Simulation summary

According to PW91, NiCu₂Hg (space group P4/mmm) has an E_f of 0.12 eV/atom. At the WC level, Sc₂Bi₂As₃I₃ (space group C2/m) shows a density of states within about 0.2 eV of the Fermi energy of 0.175 states/eV per atom. At the MACE-MPA-0 (machine-learned potential) level, NbZrGe₂O₈ (space group I4̄m2) shows a softest optical mode frequency at q = 0 (negative if unstable) of 115.7 cm-1. According to r²SCAN+rVV10, GaBAsBi (space group R3m) has a density of 7.270 g/cm^3, an average nearest-neighbor distance ⟨dNN⟩ of 2.284 Å, a lattice parameter a of 3.338 Å, a c lattice constant of 25.88 Å and a Bi-site bond distance averaged over the first neighbor shell of 2.479 Å. At the DFT (PBEsol) level, MnP-type CrP shows a cell volume per atom of 11.7 Å³ per atom. Experiment gives it a volume of 12.47 Å³/atom (diffraction). According to DFT (PBE), VCo₂NiSi₂ (space group Pmc2₁) (+1.6% biaxial strain in the (001) plane) has a cell volume per atom of 12.0 Å³ per atom. According to DFT (PBEsol), ZrVTi2Si4 (space group Cmmm) has a density of 4.940 g/cm^3, an average nearest-neighbor distance ⟨dNN⟩ of 2.569 Å, a lattice parameter a of 7.338 Å, a length of lattice vector b of 8.760 Å, a c lattice constant of 3.663 Å and an average distance from the V site to its 12 nearest neighbors of 2.676 Å. According to DFT (PBEsol), a two-dimensional crystal of WSe₂ (on the lattice of WS2) has an average nearest-neighbor distance ⟨dNN⟩ of 2.504 Å, a thickness t measured between outermost atomic centres of 3.449 Å and an average distance from the Se site to its 3 nearest neighbors of 2.504 Å. At the PBEsol+D3(BJ) level, wurtzite CdTe (space group P63mc) shows a C33 of 72.58 GPa, a C44 of 10.04 GPa, a ν (Hill average) of 0.383, a longitudinal wave velocity of the polycrystalline aggregate of 3.206 km/s, a polycrystalline transverse sound velocity of 1.394 km/s and a Debye characteristic temperature from elastic data of 145.8 K. As measured, CdTe (F-43m) has a Poisson's ratio of 0.4 and a Debye temperature of 160 K (calorimetric, limit T to 0 K). As measured, CdTe (zincblende, F-43m) has a longitudinal speed of sound of 3.4 km/s (300 K) and a transverse speed of sound of 1.7 km/s (300 K). According to MACE-MPA-0 (machine-learned potential), MgGa2N2 (space group R-3m) has an E_f of -0.45 eV/atom. According to DFT (PBEsol), CdZnGa₄O₈ (space group F4̄3m) (at 10 GPa) has a computed band-gap energy of 2.27 eV. At the PET-OMAD-S (machine-learned potential) level, Zn₂SSe (space group P3m1) (+1% biaxial strain in the (0001) plane, other dimensions held) shows a strain energy of 2.108 meV/atom and a ⟨σ∥⟩ (tension positive) of 1.576 GPa. According to DFT (PBE), Mg2PCl (space group R3m) (+2.4% biaxial strain in the (0001) plane, other dimensions held) has an average nearest-neighbor distance ⟨dNN⟩ of 2.506 Å, a minimum distance from P to its nearest neighbors of 2.397 Å and a longest P bond length in the first coordination shell of 2.526 Å. At the MACE-MPA-0 (machine-learned potential) level, α-quartz SiO₂ (space group P3₂21) shows a cell volume per atom of 13.4 Å³ per atom. Experimentally, it has a volume of 12.62 Å³/atom (diffraction). At the DFT (PBE) level, NaH₂OCl (space group Cmcm) (remark: doubtful: it includes the strain energy of another functional's geometry) shows an E_f of -1.34 eV/atom. At the MACE-MPA-0 (machine-learned potential) level, Ti₄CN₃ (space group C2/m) (+2.25% biaxial strain in the (001) plane) shows a cell volume per atom of 10.0 Å³ per atom. According to DFT (LDA), a two-dimensional crystal of MoSSe (+4.8% biaxial strain in its plane) has a strain energy of 64.12 meV/atom and an average in-plane stress σ2D (+ tensile, − compressive) of 6.655 N/m. At the DFT (PBEsol) level, CuGaW₂O₈ (space group P2) shows a Hill-averaged shear modulus GH of 67.63 GPa and a Young's modulus E in the Hill approximation of 179.8 GPa. At the DFT (r2SCAN) level, K2BiNbO6 (space group Fm-3m) shows a cell volume per atom of 13.8 Å³ per atom. According to DFT (PBEsol), Sn5Ge3 (space group Cm) (+3% uniaxial strain along [010], other dimensions held) has a computed band-gap energy of 0.00 eV. At the DFT (PBEsol) level, Sr2InNbO6 (space group P4/mmm) shows an E_f of -2.60 eV/atom. According to GFN1-xTB (tight binding), SnSi4Ge5 (space group I-4m2) (+1.5% biaxial strain in the (001) plane) has a cell volume per atom of 24.3 Å³ per atom. According to DFT (LDA), langasite-type Ba₃Ga₃Si₂NbO₁₄ has an E_f of -2.99 eV/atom. According to DFT (PBE), Hf₃VCN₃ (space group Amm2) (no spin) has a computed band-gap energy of 0.00 eV. According to SevenNet-0 (machine-learned potential), HfGeO4 (space group Cmmm) (remark: without LO-TO splitting) has a highest Γ-point phonon frequency of 767 cm-1. According to optB88-vdW, Au₃Ag₂In₂Sn₃ (space group Pm) (at 6 GPa) has a computed band-gap energy of 0.00 eV. According to hybrid DFT (HSE06), TaFe2Al (space group Fm-3m) (on the lattice of CrFe2Al) has a computed band-gap energy of 1.40 eV. At the rev-vdW-DF2 level, Sc₂Ge₂Te₅ (space group P3̄m1) (+0.5% uniaxial strain along [1-100]) shows an average transverse strain of -0.123 %. According to DFT (PBE), CaMnAsBi (space group I4/mmm) (+4.5% biaxial strain in the (001) plane, other dimensions held) has a magnetic moment of 0.00 μB per atom. According to PET-OMAD-S (machine-learned potential), TaNb₂VO₁₀ (space group Pm) (at 3 GPa) has a cell volume per atom of 12.5 Å³ per atom. According to DFT (PBE), NbCrN₂ (space group Pmm2) (+1.2% uniaxial strain along [001]) has a cell volume per atom of 9.7 Å³ per atom. At the DFT (PBE) level, TaNbO₅ (space group Pm) (+0.75% uniaxial strain along [001]) (remark: doubtful: the cell's symmetry or starting geometry may have kept it from a lower structure) shows a lattice parameter a of 3.859 Å, a length of lattice vector b of 3.882 Å, a density of 5.944 g/cm^3, an average nearest-neighbor distance ⟨dNN⟩ of 1.936 Å, a minimum distance from Nb to its nearest neighbors of 1.875 Å and a longest Nb bond length in the first coordination shell of 2.291 Å.